First-principles data

orthorhombic In₃Al₂N₂Sb₃ (Imm2, No. 44) / PET-OMAD-S (machine-learned potential) / formation energy -0.01 eV per atom
rhombohedral sodium bifluoride (R-3m, No. 166) / SevenNet-0 (machine-learned potential) / formation energy -2.25 eV per atom [expt.: formation enthalpy = -920.5 kJ/mol (298.15 K, evaluated thermochemical table)]